## orthorhombic Sn8AuPd (C222), (010) slab, 17.3 Å thin film
revPBE results
calculated energy gap: 0.00 eV

## Ni2GaAs (Pmc21), (010) surface, 11.4 Å film
DFT (PBEsol) results
calculated energy gap: 0.00 eV

## HfO2 (P42/nmc), (101) surface, 8.8 Å film
r2SCAN meta-GGA results
calculated energy gap: 4.75 eV
expt.: bulk HfO2 (amorphous): band gap = 5.7 eV (electron energy loss spectroscopy)

## cubic In (Fm-3m)
BLYP results
calculated energy gap: 0.00 eV
expt.: In (I4/mmm): band gap = 0 eV (a metal, no gap)

## orthorhombic Ni2CoFeB2 (Fmm2), (110) slab, 7.3 Å thin film
DFT (PBE) results
calculated energy gap: 0.00 eV

## trigonal SnTi2Sr2BaO9 (P3m1)
HSE06 hybrid DFT results
calculated energy gap: 3.98 eV

## rhombohedral BiSbS3 (R3m), sheet, layer count 2
HSE06@PBE results
calculated energy gap: 1.07 eV

## wurtzite GaP
HSE06@PBE results
calculated energy gap: 2.16 eV
expt.: GaP (P63mc): band gap = 2.19 eV (nanostructure, film, 10 K, photoluminescence excitation)

## tetragonal Cu2CaSi2 (I4/mmm)
r2SCAN meta-GGA results
calculated energy gap: 0.00 eV

## AlScY2O6, (11-20) film, with a thickness of about 8 Å
HSEsol results
calculated energy gap: 5.17 eV

## Si-II, (110) slab, 10.2 Å thin film
SCC-DFTB (tight binding) results
calculated energy gap: 0.00 eV
expt.: bulk Si (phase not stated): band gap = 1.12 eV (298 K, indirect, bulk)

## rhombohedral PbSrTe2 (R-3m)
HSE06@PBE results
calculated energy gap: 2.06 eV